At the hybrid DFT (HSE06) level, Sn3SiO8 (I-42m) shows a theoretical band gap of 3.10 eV.

According to DFT (r2SCAN), SrAg₄Zn (P6̄m2, no. 187) (+3% biaxial strain in the (0001) plane) has an average volume per atom of 21.8 Å³ per atom.

According to HSE12s, Ti₂Nb₄Ni₉ (P1̄, no. 2) (remark: doubtful: it includes the strain energy of another functional's geometry) has an energy relative to the ordered Cm structure of -0.618 meV/atom.

At the HSE06+BSE level, ordered Sr₀.₅Ca₀.₅F₂ (P4/mmm, no. 123) (-3% biaxial strain in the (001) plane) shows an E_b (lowest direct exciton) of 1.349 eV, an energy of the lowest optically active exciton of 7.860 eV and an index of refraction at 589 nm (excitons included) of 1.539.

According to SevenNet-l3i5 (machine-learned potential), Ru₂IrO₆ (P3̄m1, no. 164) has a single-crystal elastic constant C44 of 104.7 GPa, a Poisson's ratio ν_H in the Hill approximation of 0.357, a v_L (polycrystal) of 6.431 km/s, a speed of sound (shear waves, polycrystal) of 3.034 km/s and an elastic Debye temperature θ_D of 477.5 K.

At the PET-OMat-S (machine-learned potential) level, Ti₂Cd₃ (Fdd2, no. 43) shows an average volume per atom of 19.9 Å³ per atom.

At the hybrid DFT (HSE06) level, trinickel tetraselenide (Ni₃Se₄) (Fd3̄m, no. 227) (+1.5% biaxial strain in the (001) plane) shows a DOS within ~0.4 eV of E_F of 0.431 states/eV per atom, a strain energy of 3.536 meV/atom and an average in-plane stress (tensile positive) of 2.230 GPa.

At the DFT-PBEsol level, ZnCdTaN₃ (Cm, no. 8) shows a median optical transition energy of 5.617 eV.

According to AM05, Ba₂Pd₄AuP₃ (P4̄m2, no. 115) has a DOS within ~0.2 eV of E_F of 0.479 states/eV per atom.

According to HSE06+D3, antimony trifluoride (SbF₃) (Ama2, no. 40) has a theoretical band gap of 5.63 eV. In experiments on SbF3 (Ama2), the optical gap is 4.3 eV (UV-vis-NIR absorption edge).

At the r²SCAN+D3(BJ) level, C₂₈H₃₀O₂S₂ (P1̄, no. 2) shows an electron effective mass m* of 1.80 m_e.

At the DFT (r2SCAN) level, Ca₄Zr₃O₁₀ (I4/mmm, no. 139) (at 4 GPa) shows an electron effective mass m* of 0.54 m_e.

According to DFT-PBEsol, Co₃Ni₃Pt₂ (R3m, no. 160) has a net magnetic moment μ of 0.99 μ_B/atom.

According to SevenNet-0 (machine-learned potential), Sr₂Au₃AlGe₄ (P4̄m2, no. 115) (+1.6% uniaxial strain along [001]) has a strain energy of 0.679 meV/atom and a uniaxial stress (+ tensile, − compressive) of 0.610 GPa.

At the DFT-PBEsol level, Cr₂CoGe (F4̄3m, no. 216) (remark: doubtful) shows a DOS within ~0.2 eV of E_F of 0.980 states/eV per atom, an average Fermi velocity of 1.563 10⁵ m/s, a spin polarization around the Fermi energy of 86.19 % and a maximum local spin moment of 1.570 μ_B.

According to mBJ, Al2GeS (I-42d) (at 4 GPa) has an electron effective mass m* of 0.34 m_e.

According to DFT (r2SCAN), AgCu₄AuSn₂ (Pmm2, no. 25) has a density of 10.52 g/cm3, a nearest-neighbor distance averaged over all atoms of 2.709 Å, a unit-cell parameter a of 4.411 Å, a cell parameter along the b axis of 5.863 Å, a unit-cell parameter c of 4.861 Å and a ⟨d⟩ from the Au site to its 12 NNs of 2.829 Å.

At the DFT-PBEsol level, In₆AlAs₂P₅ (Cm, no. 8) shows an average volume per atom of 25.3 Å³ per atom.

At the B3PW91 level, Sc₂CuAgO₄ (P6̄m2, no. 187) shows a theoretical band gap of 3.51 eV.

At the rVV10 level, HfNbSeTe₃ (Pm, no. 6) shows a formation energy per atom of -0.65 eV atom⁻¹.

At the MACE-MPA-0 (machine-learned potential) level, Cd₃ZnS₂Te₂ (R3m, no. 160) (remark: without LO-TO splitting) shows a highest Γ-point phonon frequency of 258 1/cm.

At the r²SCAN+rVV10 level, Pb₃CdSSe₃ (Imm2, no. 44) (+2% uniaxial strain along [100], other dimensions held) shows a theoretical band gap of 1.20 eV.

According to rVV10, C5H5BrNO4Re (P-1) (at 3 GPa) has a unit-cell parameter a of 7.796 Å, a cell parameter along the b axis of 10.22 Å, a unit-cell parameter c of 10.60 Å, a density of 3.686 g/cm3, a nearest-neighbor distance averaged over all atoms of 1.341 Å and a shortest Br–neighbor distance in the first coordination shell of 1.895 Å.

At the PET-OMAD-S (machine-learned potential) level, Ca4AgSnN2 (Amm2) (+2.4% uniaxial strain along [001], other dimensions held) shows a strain energy of 2.678 meV/atom and a uniaxial stress (+ tensile, − compressive) of 1.647 GPa.

At the DFT-PBEsol level, CsSn2Br5 (I4/mcm) (-3% uniaxial strain along [110]) shows a strain energy of 3.334 meV/atom and a uniaxial stress (+ tensile, − compressive) of -1.073 GPa.

At the mBJ level, CrSiSe3 (R-3) shows a maximum local spin moment of 2.842 μ_B.

At the rVV10 level, FePt₂Co (Pmmm, no. 47) shows a net magnetic moment μ of 1.41 μ_B/atom.

At the hybrid DFT (HSE06) level, cadmium chloride (CdCl₂) (R3̄m, no. 166) shows a theoretical smallest valence-to-conduction band gap at the same k-point of 4.998 eV. In experiments on it, the band gap is 6.4 eV (single crystal, near-normal-incidence reflectance).

At the MACE-MPA-0 (machine-learned potential) level, antifluorite rubidium oxide (at 2 GPa) shows an average volume per atom of 24.9 Å³ per atom. Measurements on Rb2O (Fm-3m) at ambient pressure find a volume of 25.52 Å³/atom (diffraction).

At the DFT-PBEsol level, gadolinium vanadate (GdVO₄) (I4₁/amd, no. 141) shows a unit-cell parameter a of 7.190 Å, a unit-cell parameter c of 6.300 Å, a density of 5.551 g/cm3, a nearest-neighbor distance averaged over all atoms of 1.814 Å, a shortest Gd–neighbor distance in the first coordination shell of 2.328 Å and a longest Gd–neighbour distance in the first coordination sphere of 2.444 Å. As measured, it has a = 7.223, c = 6.374 Å (293 K, diffraction) and a density of 5.48 g/cm³ (zircon, single crystal).

According to AM05, Ti₈Si₂C₃N (Cm, no. 8) (+4.5% shear strain between [001] and [010]) has a DOS within ~0.4 eV of E_F of 0.490 states/eV per atom.

At the hybrid DFT (HSE06) level, ordered Mg₀.₆Hg₀.₄Se (I4̄m2, no. 119) (+1.5% biaxial strain in the (001) plane) shows a unit-cell parameter a of 4.350 Å, a unit-cell parameter c of 29.34 Å, a density of 5.199 g/cm3, a nearest-neighbor distance averaged over all atoms of 2.614 Å, a shortest Se–neighbor distance in the first coordination shell of 2.584 Å and a longest Se–neighbour distance in the first coordination sphere of 2.677 Å.